Simulation summary

## Hf<sub>3</sub>Pt<sub>2</sub>Si<sub>3</sub> (Cmcm)
PW91 results
remark: doubtful: it includes the strain energy of another functional's geometry
formation energy: -0.96 eV atom⁻¹

## BiCo<sub>6</sub>InN<sub>2</sub> (P4/mmm)
DFT-PBEsol results
formation energy: -0.01 eV atom⁻¹

## YInAl<sub>2</sub>N<sub>4</sub> (Cm)
PET-OMat-S (machine-learned potential) results
formation energy: -0.81 eV atom⁻¹

## paraelectric LiTaO<sub>3</sub>
DFT-PBE results
formation energy: -2.69 eV atom⁻¹
observed: LiTaO3 (rhombohedral, R3c): formation enthalpy = -1416 kJ/mol (powder, 298 K, oxide melt solution calorimetry with thermochemical cycle)

## MoSSe (P-6m2)
optB88-vdW results
formation energy: -0.84 eV atom⁻¹

## ZrNbNi2 (Pm)
DFT (LDA) results
remark: doubtful: it includes the strain energy of another functional's geometry
formation energy: -0.26 eV atom⁻¹

## Sb<sub>2</sub>TaReO<sub>8</sub> (I-4)
DFT-r2SCAN results
remark: doubtful: it includes the strain energy of another functional's geometry
formation energy: -1.72 eV atom⁻¹

## Ga<sub>5</sub>PSb<sub>4</sub> (I-4)
DFT-PBE results
remark: doubtful: it includes the strain energy of another functional's geometry
formation energy: -0.19 eV atom⁻¹

## GeC<sub>7</sub> (P-43m)
DFT-PBE results
formation energy: 0.70 eV atom⁻¹

## TiTaAlC (P-3m1), P-3m1 order with 17% unlike pairs
DFT-PBE results
formation energy: -0.68 eV atom⁻¹

## Y<sub>5</sub>Sb<sub>3</sub> (P6<sub>3</sub>/mcm)
DFT-PBEsol results
formation energy: -1.04 eV atom⁻¹
observed: formation enthalpy = -888.4 kJ/mol (powder, high-temperature direct synthesis calorimetry)

## Ba<sub>2</sub>S<sub>3</sub> (I4<sub>1</sub>md)
DFT-PBE results
formation energy: -1.62 eV atom⁻¹